Within DFT-r2SCAN, Ho1 O1 (Fm-3m, cubic) is found to have a mean atomic volume of 13.5 Å3/atom.

Ca3 Fe3 La2 O12 (P-1, triclinic) was studied in DFT-r2SCAN, where its mean atomic volume equals 12.2 Å3/atom.

Measurements on UB12 (Fm-3m) find a volume of 8.01 Å³/atom (diffraction). UB12 (P-3m1) was studied in DFT-PBE, where its mean atomic volume equals 8.0 Å3/atom.

Within DFT-PBE, Ga1 Pd3 (P63/mmc, hexagonal) is found to have a mean atomic volume of 15.1 Å3/atom.

Within r²SCAN+rVV10, H2 Mn1 (P-3m1, trigonal) is found to have a mean atomic volume of 8.3 Å3/atom.

Within DFT-r2SCAN, Li2SiAs2 (Fdd2) is found to have a mean atomic volume of 19.5 Å3/atom.

Ba4 S4 Sn1 Te1 (Pmn21, orthorhombic) was studied in DFT-r2SCAN, where its mean atomic volume equals 33.1 Å3/atom.

Within r²SCAN+rVV10, Ag2 Se4 Tl2 Zr1 (C2/m, monoclinic) is found to have a mean atomic volume of 24.4 Å3/atom.

Within DFT-PBE, Br4 Fe2 O1 (P1, triclinic) is found to have a mean atomic volume of 42.0 Å3/atom.

Within DFT-r2SCAN, K2FeO3 (C2/c) is found to have a mean atomic volume of 15.1 Å3/atom.

B1 Pt2 (P63/mmc, hexagonal) was studied in DFT-PBE, where its mean atomic volume equals 13.0 Å3/atom.

Within DFT-PBE, C3 Si2 Ti1 (R3m, rhombohedral) is found to have a mean atomic volume of 11.4 Å3/atom.

Cs2ZnCo2Te4 (P42/nnm) was studied in r²SCAN+rVV10, where its mean atomic volume equals 32.2 Å3/atom.

Ti7Ta2C6 (R-3) was studied in DFT-r2SCAN, where its mean atomic volume equals 12.3 Å3/atom.

Within DFT-r2SCAN, Ca1 Co2 Ga3 (Cmcm, orthorhombic) is found to have a mean atomic volume of 16.4 Å3/atom.

Within r²SCAN+rVV10, Li1 Nd1 Se2 (R-3m, rhombohedral) is found to have a mean atomic volume of 24.6 Å3/atom.

Ca2Zr5O12 (P1) was studied in DFT-PBE, where its mean atomic volume equals 12.9 Å3/atom.

Within DFT-r2SCAN, Eu4 Pd1 Pt3 (Pmm2, orthorhombic) is found to have a mean atomic volume of 24.4 Å3/atom.

Within DFT-r2SCAN, CaCo2B2 (P6222) is found to have a mean atomic volume of 11.9 Å3/atom.

Experiment gives MnF3 (C2/c) a volume of 12.55 Å³/atom (diffraction). MnF3 (R-3) was studied in r²SCAN+U+rVV10, where its mean atomic volume equals 12.4 Å3/atom.

Ca1 H3 Li1 (R-3c, rhombohedral) was studied in DFT-r2SCAN, where its mean atomic volume equals 9.7 Å3/atom.

Within DFT-r2SCAN, As2 Mn3 Ni3 Sb1 (Imm2, orthorhombic) is found to have a mean atomic volume of 15.5 Å3/atom.

Fe4 Th1 Zr1 (F-43m, cubic) was studied in DFT-r2SCAN, where its mean atomic volume equals 16.2 Å3/atom.

Within DFT-r2SCAN, Cd1 Hf1 O3 (R32, rhombohedral) is found to have a mean atomic volume of 13.1 Å3/atom.

C7 Hf6 Re2 (P-3m1, trigonal) (no spin) was studied in DFT-r2SCAN, where its mean atomic volume equals 12.3 Å3/atom.

Within DFT-r2SCAN, anti-K2NiF4-type Ca4As2O (no spin) is found to have a mean atomic volume of 22.6 Å3/atom.

MnCo2RhP2 (Pmn21) was studied in DFT-PBE, where its mean atomic volume equals 11.7 Å3/atom.

Within DFT-PBE, LiNbO3-type FeScO3 is found to have a mean atomic volume of 11.0 Å3/atom.

YGaF6 (Fm-3m) was studied in DFT-r2SCAN, where its mean atomic volume equals 16.7 Å3/atom.

Within r²SCAN+U+rVV10, Cl6 Cu1 Fe1 Rb2 (Fm-3m, cubic) is found to have a mean atomic volume of 23.4 Å3/atom.

Within DFT-r2SCAN, Na2SiSe3 (P-1) is found to have a mean atomic volume of 30.4 Å3/atom.

Within DFT-r2SCAN, NbCrB4 (Cmmm) is found to have a mean atomic volume of 8.6 Å3/atom.